First-principles data

Within r2SCAN+rVV10, Ti2NbPd [P4/mmm] is found to have a V/N of 16.2 Å³ per atom.
MgAu2Ga2 intermetallic [#59] was studied in r2SCAN+rVV10, where its V/N equals 18.1 Å³ per atom.
Within r2SCAN+U, CaCrF5 [C2/c] is found to have a V/N of 14.1 Å³ per atom. In experiments on CaCrF5 (C2/c), the volume is 14.11 Å³/atom (diffraction).
Within DFT-r2SCAN, Ge4Te3S [P2/c] is found to have a V/N of 26.5 Å³ per atom.
Within r2SCANh, terbium silver telluride (TbAgTe2) [#113] is found to have a V/N of 30.0 Å³ per atom.
Within r2SCAN+rVV10, ikunolite (Bi4S3) [R-3m] is found to have a V/N of 28.5 Å³ per atom. Experimentally, it has a volume of 27.83 Å³/atom (diffraction).
Within r2SCAN+rVV10, potassium sodium indium arsenide (K2NaInAs2) [#72] is found to have a V/N of 28.7 Å³ per atom. In the lab, it shows a volume of 29.26 Å³/atom (diffraction).
mercury cadmium telluride (HgCdTe2) [#160] was studied in HSEsol, where its V/N equals 34.0 Å³ per atom.
yttrium manganese sulfide (Y2MnS4) [#36] was studied in DFT-r2SCAN, where its V/N equals 21.6 Å³ per atom.
Hf6 N1 O2 [#162] was studied in DFT-r2SCAN, where its V/N equals 15.3 Å³ per atom.
Within r2SCAN+rVV10, O1 S1 Sb2 Se1 [#12] is found to have a V/N of 22.9 Å³ per atom.
As2 Ca1 Mg2 O8 [#148] was studied in DFT-r2SCAN, where its V/N equals 11.5 Å³ per atom.